DFT results

Formula & Space group & Case & Method & Remark & Result & experiment \\
\hline
HgInPd$_{10}$Se$_2$ & I4/mmm & biaxially strained by +2% in the (001) plane & r2SCAN & - & lattice constant a 5.845 angstrom; lattice parameter c 13.79 angstrom; density 10.84 g/cc; ⟨d$_{NN}$⟩ 2.635 angstrom; shortest Pd–X distance (X in the first shell) 2.553 angstrom; longest Pd bond length in the first coordination shell 2.999 angstrom & - \\
rocksalt YS & Fm$\bar{3}$m & - & PBEsol & - & bulk modulus K 104 GPa & bulk modulus 93 GPa (powder, high-pressure energy-dispersive XRD) \\
InSb & Cmcm & ε$_{biax}$ = +2% in the (100) plane, all other strains zero & LDA & - & DOS near E$_F$ (about ±0.4 eV) 0.408 states/eV per atom; strain energy E$_s$ 7.931 meV atom⁻¹; direction-averaged in-plane stress σ$_{ip}$ (positive for tension) 2.142 GPa & - \\
AgCu2AsSe4 & P-42m & - & r2SCAN & doubtful: it relaxed to a cell whose proportions differ from the given one's by over 8% & R(589 nm) 39.23 %; n(589 nm) 2.670; Im(ñ) at 589 nm 2.026; n(193 nm) 2.006; Im(ñ) at 193 nm 1.923 & - \\
Hf3S4Se2 & - & sheet & HSE06@PBE & - & calculated bandgap energy 1.57 eV & - \\
Ga7AlTe8 & P3m1 & - & r²SCAN+D3(BJ) & - & isotropic shear modulus μ (Hill approximation) 16.62 GPa; isotropic Young's modulus in the Voigt–Reuss–Hill (VRH) scheme 40.90 GPa; elastic modulus C$_{11}$ 80.25 GPa; elastic modulus C$_{12}$ 20.39 GPa; elastic modulus C$_{13}$ 8.11 GPa & - \\
Cu$_3$SbS$_4$ & P$\bar{4}$3m & ε$_{biax}$ = -3% in the (110) plane, all other strains zero & r2SCAN & doubtful: the cells may differ in a second way, such as a distortion that only some of them made, so their differences needn't come from the stated change & shortest S–X distance (X in the first shell) 2.377 angstrom & - \\
Ti$_2$ZrSrO$_7$ & C2 & - & PBEsol & - & V/N 14.5 Å^3/atom & - \\
SrPbNb4O12 & P2/m & - & SevenNet-l3i5 (machine-learned potential) & - & lowest q = 0 optical phonon frequency ν$_{opt}$ (minus sign if imaginary) -27.18 cm-1 & - \\
Ca3NiN3 & Cmcm & - & PBEsol & - & V/N 14.7 Å^3/atom & - \\
AlGaNSb & P2/m & - & PBEsol & - & V/N 20.9 Å^3/atom & - \\
Co$_4$Fe$_3$Si & I4/mmm & - & MACE-MPA-0 (machine-learned potential) & - & formation energy from the elements -0.19 eV/atom & - \\
corundum-type In$_2$S$_3$ & - & - & HSE06 & - & calculated bandgap energy 1.48 eV & In2S3 (β, I41/amd): band gap 2.1 eV (indirect) \\
Cd$_2$Ni$_3$Pt$_3$ & Pmmm & - & MACE-MPA-0 (machine-learned potential) & - & formation energy from the elements -0.06 eV/atom & - \\
FeRuTiGe & F$\bar{4}$3m & - & PBEsol & - & lowest q = 0 optical phonon frequency ν$_{opt}$ (minus sign if imaginary) 225.9 cm-1; strong-absorption edge at α = 10 × 10⁴ cm⁻¹ 0.944 eV; R(589 nm) 55.07 %; Im(ñ) at 589 nm 2.783; n(193 nm) 1.654 & - \\
Ru$_3$CrLa$_2$P$_4$ & P$\bar{4}$m2 & - & HSE06 & doubtful & DOS near E$_F$ (about ±0.2 eV) 0.346 states/eV per atom; spin polarization P close to the Fermi level 2.69 %; highest spin moment of any atom 3.493 Bohr magnetons & - \\
Co3AuSn6 & R-3m & - & r²SCAN+rVV10 & - & V/N 19.1 Å^3/atom & - \\
C2H6Zn & P21/c & - & PET-MAD-S 1.6+D3(BJ) (machine-learned potential) & - & V/N 9.5 Å^3/atom & - \\
Ti6O & P-31m & - & PBEsol & - & V/N 14.8 Å^3/atom & volume 15.43 Å³/atom (diffraction) \\
GaCr & Pm$\bar{3}$m & -0.8% strain applied along the [111] axis & PBEsol+DMFT & - & largest screened d-shell local moment in the paramagnetic phase 2.827 Bohr magnetons; instantaneous d-shell moment (maximum over sites) 3.262 Bohr magnetons & - \\
Cd$_5$S$_2$Se$_3$ & I4/mmm & -1.2% strain applied along the [001] axis & WC & - & DOS near E$_F$ (about ±0.2 eV) 0.232 states/eV per atom; strain energy E$_s$ 1.279 meV atom⁻¹; σ$_{uniaxial}$ (tensile > 0) -1.595 GPa & - \\
PbFe$_5$ & P4/mmm & AFM, alternating (110) planes & PBEsol+SOC & - & DOS near E$_F$ (about ±0.4 eV) 1.401 states/eV per atom; highest spin moment of any atom 2.085 Bohr magnetons; maximum absolute local orbital moment 0.091 Bohr magnetons; relative energy vs. the run started from ferromagnetic order 173.2 meV per Fe atom & - \\
PdCo$_2$CrN & P4/mmm & +0.8% strain applied along the [001] axis & r2SCAN & doubtful: two programs disagree under PBEsol & lattice parameter c 3.966 angstrom; shortest Cr–X distance (X in the first shell) 1.983 angstrom; longest Cr bond length in the first coordination shell 1.983 angstrom & - \\
WTa$_2$Hf$_3$N$_6$ & P3m1 & - & SevenNet-l3i5 (machine-learned potential) & without LO-TO splitting & highest Γ-point phonon frequency 761 cm-1 & - \\
CsGeSbI6 & P312 & - & HSE06 & - & elastic modulus C$_{33}$ 9.30 GPa; elastic modulus C$_{44}$ 3.50 GPa; Poisson's ratio from the Hill-averaged bulk and shear moduli 0.327; aggregate compressional wave velocity V$_P$ 1.874 km s⁻¹; polycrystalline shear wave velocity 0.951 km s⁻¹; θ$_D$ from the mean sound velocity 85.60 K & - \\
Ga$_5$InB$_2$P$_8$ & R3m & +0.8% strain applied along the [0001] axis & r2SCAN & - & lattice constant a 3.735 angstrom; lattice parameter c 74.76 angstrom; density 4.043 g/cc; ⟨d$_{NN}$⟩ 2.230 angstrom; shortest B–X distance (X in the first shell) 1.963 angstrom; longest B bond length in the first coordination shell 1.964 angstrom & - \\
CsRb3P2F10 & Pmm2 & - & r2SCAN & doubtful & electron band mass 1.22 m0 & - \\
PtRuBaO$_6$ & P312 & - & TM & - & DOS near E$_F$ (about ±0.4 eV) 0.356 states/eV per atom; spin polarization P close to the Fermi level 64.21 %; highest spin moment of any atom 1.341 Bohr magnetons & - \\
LaBaNO & R3m & - & PBEsol+D3(BJ) & - & electron band mass 0.69 m0 & - \\
Al$_3$Ga$_4$Sb$_4$As$_3$ & Imm2 & - & r²SCAN+SOC & - & formation energy from the elements -0.31 eV/atom & - \\
SnLa$_4$SbTe$_2$ & P2/m & - & HSE06 & - & DOS near E$_F$ (about ±0.2 eV) 0.275 states/eV per atom; isotropic shear modulus μ (Hill approximation) 31.11 GPa; isotropic Young's modulus in the Voigt–Reuss–Hill (VRH) scheme 78.28 GPa; Poisson's ratio from the Hill-averaged bulk and shear moduli 0.258; aggregate compressional wave velocity V$_P$ 3.895 km s⁻¹; polycrystalline shear wave velocity 2.224 km s⁻¹ & - \\
AuAgRb$_8$Br$_6$ & Immm & - & PBEsol & doubtful & electron band mass 0.56 m0 & - \\